Sn4Sr3BaO12 (Pmm2, no. 25) was studied in DFT-PBEsol, where its calculated band gap equals 1.62 eV.
Within DFT-PBEsol, the (010) surface plane of NbTiZrN3 (Imm2, no. 44) (6.6 Å thick) is found to have a surface energy of 1.51 J/m2.
Experimentally, bulk Li2GeO3 (Cmc21) has an optical gap of 6.0 eV. Within PBE+D3(BJ), the (100) surface plane of Li2GeO3 (Cmc2_1, no. 36) (4.8 Å thick) is found to have a calculated band gap of 3.79 eV.
The (010) surface plane of GaIn2As2Sb (Imm2, no. 44) (12.9 Å thick) was studied in HSE06+D3(BJ), where its electron affinity equals 3.77 eV.
Within hybrid DFT (HSE06), a freestanding sheet of Zr4S4Te3Se (remark: doubtful: the step to a band edge, which was taken from another method's bands, may not hold here) is found to have a work function of 4.87 eV.
A freestanding sheet of Bi4S3Se3 was studied in rVV10, where its formation energy equals -0.34 eV/atom.
Zn2CdMgO4 (Pm, no. 6) was studied in MACE-MPA-0 (machine-learned potential), where its volume equals 13.4 Å³/atom.
Within MACE-MPA-0 (machine-learned potential), a neutral missing O atom (v_O) (site 5 of 8) in Ti3HfO8 (Pm, no. 6) (supercell size: 24 atoms, reference: pure elements) (remark: doubtful) is found to have a formation energy of 5.88 eV.
Within DFT-PBEsol, Li2S (I4/mmm) (under -1% of biaxial strain in the (001) plane) is found to have a lattice constant a of 3.959 Å and a lattice constant c of 5.740 Å.
Within DFT-PBE, Cu2ScPS2 (I4/mmm, no. 139) is found to have a calculated band gap of 0.00 eV.
Within DFT-PBEsol, Ge substituting for Ga in GaAlO3 (R32) (1 in 8) is found to have a substitution energy of 2.81 eV.
Within DFT-PBE, ReIrLi2O6 (R-3, no. 148) is found to have a lattice constant a of 5.143 Å, a lattice constant c of 13.34 Å, a density of 7.957 g/cm³, a mean distance to the nearest neighbour of 1.933 Å and a shortest distance between two atoms of 1.918 Å.
Within DFT-PBEsol, VNbMn2O7 (Cm, no. 8) is found to have a density of 4.261 g/cm³, a mean distance to the nearest neighbour of 1.832 Å, a lattice constant a of 6.468 Å, a lattice constant b of 8.704 Å, a lattice constant c of 5.178 Å and a β of the conventional cell of 102.1 °.
The (110) surface of Fe3Al (Fm-3m) (6.1 Å film) was studied in EAM (force field), where its surface energy equals 1.48 J/m2.
The (11-20) surface plane of TlSbPBr (R3m, no. 160) (7.9 Å thick) was studied in DFT-PBE, where its surface energy equals 0.12 J/m2.
The (0001) surface plane of corundum V2O3 (4.7 Å thick) was studied in r²SCAN+D3(BJ)-ATM (remark: doubtful: the result may owe much to the strain of another method's geometry), where its spin polarisation near the Fermi level equals 100 % and its largest spin moment on one atom equals 1.438 μB.
A P atom occupying a S lattice site (P_S) (next to 1 Cd and 3 Hg) in HgCdS2 (P3m1, no. 156) (1 out of 18) was studied in DFT-PBE, where its substitution energy equals 1.54 eV.
Within PET-OMat-S (machine-learned potential), the (110) surface plane of Cr2NaS4 (P2/m, no. 10) (6.0 Å thick) is found to have a surface energy of 0.40 J/m2.
The (100) surface plane of CoFe2 (Fmmm, no. 69) (5.6 Å thick) was studied in MEAM (force field), where its surface energy equals 2.38 J/m2.
The (100) surface plane of TaCrO4 (Cmmm, no. 65) (9.7 Å thick) was studied in DFT-PBEsol, where its work function equals 4.84 eV.
In experiments on SiO2 (phase not stated), the mean surface energy is 0.287 J/m². The (100) surface plane of SiO2 (I4_1/amd, no. 141) (7.0 Å thick) was studied in MACE-MPA-0 (machine-learned potential), where its surface energy equals 0.95 J/m2.
Within DFT-PBE, the (11-20) surface plane of Cu2Au (P-3m1, no. 164) (5.6 Å thick) is found to have a mean distance to the nearest neighbour of 2.501 Å, a distance between the film's outermost nuclei of 4.274 Å and a shortest distance between two atoms of 2.428 Å.
Within HSE06@PBE, a freestanding sheet of ZrHfS4 (C2/m, no. 12) (2-layer stack) is found to have a calculated band gap of 1.97 eV.
Na6AuAgO4 (Cmmm) was studied in MACE-MPA-0 (machine-learned potential), where its volume equals 18.6 Å³/atom.
Hf6Al2CN (C2/m) was studied in PET-OMAD-S (machine-learned potential), where its transverse speed of sound in a polycrystal equals 2.658 km/s and its elastic Debye temperature equals 343.6 K.
The (100) surface plane of WGeSi (Ibam, no. 72) (12.0 Å thick) was studied in DFT (LDA), where its density of states within about 0.2 eV of the Fermi level equals 0.667 states/eV per atom.
A neutral Hf antisite on the Pt site (Hf_Pt) in a sheet of PtZrHfS6 (supercell of 36 atoms) was studied in r²SCAN+rVV10, where its electron affinity equals 5.21 eV.
Within DFT (LDA), a freestanding sheet of Cd3ZnSe4 (I-42m, no. 121) (3-layer stack) is found to have an electron affinity of 4.89 eV.
Within r²SCAN+rVV10, Cs2AgAuO2 (Fmmm) is found to have a shear modulus (Hill average) of 10.41 GPa, a Young's modulus (Hill average) of 27.80 GPa, a highest zone-centre vibration of the computed cell of 544.5 cm⁻¹, an energy of mixing from CsAuO and CsAgO in the I4/mmm structure of -8.524 meV/atom, a Poisson's ratio (Hill average) of 0.335 and a longitudinal speed of sound in a polycrystal of 2.567 km/s.
Within PBE+D3, a sheet of Bi2Te2Se (R-3m) (1 layer) is found to have an ionization potential of 5.36 eV.
A Ge atom occupying a P lattice site (Ge_P) (next to 3 Al and 1 Ga) in AlGa2P2As (P3m1, no. 156) (1 out of 8) was studied in MACE-MPA-0 (machine-learned potential), where its substitution energy equals 1.53 eV.
When Mg (P63/mmc) is measured, the mean surface energy is 0.79 J/m². Within DFT (r2SCAN), the (311) surface plane of Mg (Fm-3m, no. 225) (8.1 Å thick) is found to have a surface energy of 0.79 J/m2.